Computed values

tetragonal LaZrGe (I4/mmm, tetragonal)
functional: r²SCAN
unit-cell edge length a: 4.289 Å
length of lattice vector c: 16.62 Å

NaBC (P63/mmc)
functional: r²SCAN
unit-cell edge length a: 2.807 Å
length of lattice vector c: 8.312 Å

ZrRhCuIn, (110)-cut slab, ≈9-Å-thick layer
functional: PBEsol
unit-cell edge length a: 4.531 Å
b-axis length: 6.408 Å
mean nearest-neighbour distance: 2.672 Å
thickness d from the bottommost to the topmost atom: 7.039 Å

InAl2AsSb2 (Imm2)
functional: HSE06
unit-cell edge length a: 4.351 Å
b-axis length: 12.96 Å
length of lattice vector c: 6.139 Å
density ρ: 4.675 g/cm³
mean nearest-neighbour distance: 2.564 Å
shortest interatomic distance d_min: 2.463 Å

MgCo3O6 (C2/m)
functional: r²SCAN
unit-cell edge length a: 4.829 Å
b-axis length: 8.340 Å
length of lattice vector c: 5.071 Å

L12 PtCu3, zirconium incorporated on the platinum sublattice (Zr_Pt), 1 of 8 replaced
functional: r²SCAN
unit-cell edge length a: 3.704 Å
mean distance between the dopant and its 12 nearest neighbours: 2.662 Å
relative change in mean atomic volume: 1.662 %

monoclinic LaGaSbBi (P2_1, monoclinic), germanium incorporated on the bismuth sublattice (Ge_Bi), 1 of 8 replaced
functional: PBEsol
unit-cell edge length a: 4.348 Å
b-axis length: 4.403 Å
length of lattice vector c: 11.69 Å
mean distance between the dopant and its 8 nearest neighbours: 3.181 Å
relative change in mean atomic volume: -1.498 %

AlB2-type ZrB2
functional: r²SCAN
unit-cell edge length a: 3.168 Å
length of lattice vector c: 3.551 Å
density ρ: 6.073 g/cm³
mean nearest-neighbour distance: 2.069 Å
shortest interatomic distance d_min: 1.829 Å
experimental value: a = 3.17, c = 3.532 Å (polycrystal, X-ray diffraction), density = 6.17 g/cm³ (ceramic, hot-pressed)

tetragonal V4Mo3Fe (P4/mmm, tetragonal)
functional: PBEsol
unit-cell edge length a: 3.001 Å
length of lattice vector c: 11.93 Å

monoclinic MgZn2S2Se (Cm, monoclinic)
functional: r²SCAN
unit-cell edge length a: 13.04 Å
b-axis length: 3.939 Å
length of lattice vector c: 5.586 Å

rhombohedral ScHf2Zr4 (R-3m, rhombohedral)
functional: r²SCAN
unit-cell edge length a: 3.231 Å
length of lattice vector c: 54.21 Å
density ρ: 7.792 g/cm³
mean nearest-neighbour distance: 3.148 Å
shortest interatomic distance d_min: 3.134 Å

orthorhombic Ba2Au4In3Sb (C222, orthorhombic), gallium incorporated on the indium sublattice (Ga_In) (5-fold site), 1 of 9 replaced
functional: r²SCAN
unit-cell edge length a: 6.945 Å
b-axis length: 6.953 Å
length of lattice vector c: 10.88 Å
mean distance between the dopant and its 5 nearest neighbours: 2.584 Å
relative change in mean atomic volume: -1.375 %

Sc4PdGa3 (P4/mmm)
functional: r²SCAN
unit-cell edge length a: 3.337 Å
length of lattice vector c: 13.26 Å
density ρ: 5.569 g/cm³
mean nearest-neighbour distance: 2.879 Å
shortest interatomic distance d_min: 2.854 Å

Ba3Sr3Ca (P63/m)
functional: r²SCAN
unit-cell edge length a: 11.52 Å
length of lattice vector c: 7.107 Å
density ρ: 2.908 g/cm³
mean nearest-neighbour distance: 4.218 Å
shortest interatomic distance d_min: 4.218 Å

Mg4PtSn (R-3m), In substituting for Mg (10-fold site), 6.25% In
functional: r²SCAN
unit-cell edge length a: 4.608 Å
length of lattice vector c: 22.54 Å
mean distance between the dopant and its 10 nearest neighbours: 3.030 Å
relative change in mean atomic volume: 0.253 %

SrPd3Au2 (P6/mmm)
functional: r²SCAN
unit-cell edge length a: 5.517 Å
length of lattice vector c: 4.475 Å

triclinic NbOBr2 (P-1, triclinic)
functional: r2SCAN+D3(BJ)
unit-cell edge length a: 3.871 Å
b-axis length: 7.016 Å
length of lattice vector c: 7.245 Å
density ρ: 4.877 g/cm³
mean nearest-neighbour distance: 2.227 Å
average interlayer spacing: 6.739 Å

Ru2CuO6 (P42/mnm)
functional: r²SCAN
unit-cell edge length a: 4.483 Å
length of lattice vector c: 9.150 Å

tetragonal Be2CuGaS4 (I-42m, tetragonal)
functional: r²SCAN
unit-cell edge length a: 5.079 Å
length of lattice vector c: 10.20 Å

HgCoC4N4Se4 (I-4), B substituting for C, 25% B
functional: r²SCAN
unit-cell edge length a: 11.23 Å
length of lattice vector c: 4.984 Å
mean shortest interatomic distance from the doping site: 1.293 Å
relative change in mean atomic volume: 1.406 %

monoclinic KV3O8 (P2_1/m, monoclinic), lithium incorporated on the potassium sublattice (Li_K), 1 of 4 replaced
functional: r²SCAN
unit-cell edge length a: 5.038 Å
b-axis length: 8.351 Å
length of lattice vector c: 7.595 Å
mean distance between the dopant and its 6 nearest neighbours: 2.368 Å
relative change in mean atomic volume: -1.403 %

orthorhombic Ga4P2AsSb (P222_1, orthorhombic), carbon incorporated on the phosphorus sublattice (C_P) (site 1 of 2), 1 of 8 replaced
functional: r²SCAN
unit-cell edge length a: 5.652 Å
b-axis length: 11.20 Å
length of lattice vector c: 5.598 Å
mean distance between the dopant and its 4 nearest neighbours: 2.041 Å
relative change in mean atomic volume: -3.062 %

BaZnInGa2 (Imm2)
functional: r²SCAN
unit-cell edge length a: 4.569 Å
b-axis length: 4.589 Å
length of lattice vector c: 11.35 Å
density ρ: 6.377 g/cm³
mean nearest-neighbour distance: 2.824 Å
shortest interatomic distance d_min: 2.578 Å

trigonal Ca3Cu2Zn2P4 (P-3m1, trigonal), silicon incorporated on the phosphorus sublattice (Si_P) (3-fold site), 1 of 12 replaced
functional: r²SCAN
unit-cell edge length a: 4.009 Å
length of lattice vector c: 14.84 Å
mean distance between the dopant and its 3 nearest neighbours: 2.330 Å
relative change in mean atomic volume: 0.858 %